crystal, symmetry, case, measured, method, volume per atom [Å³ per atom]
ScTiC2 (scandium titanium carbide), R-3m, -, -, DFT (PBE), 11
CsNbCl3 (cesium niobium chloride), P6_3/mmc, -, -, r2SCAN+rVV10, 27
NaCrAs (sodium chromium arsenide), P4/nmm, -, -, DFT (r2SCAN), 20
PbSnS3 (lead tin sulfide), Pnma, -, -, DFT (r2SCAN), 24
ZrRu6P4, P-6m2, -, -, DFT (r2SCAN), 14
PdCl2 (palladium chloride), C2/m, -, PdCl2 (Pnnm): volume 23.33 Å³/atom (diffraction), DFT (PBE), 34
CaTc2Si2 (calcium technetium silicide), I4/mmm, -, -, DFT (PBEsol), 17
BiIrS, Pca21, no spin, -, r2SCAN+rVV10, 20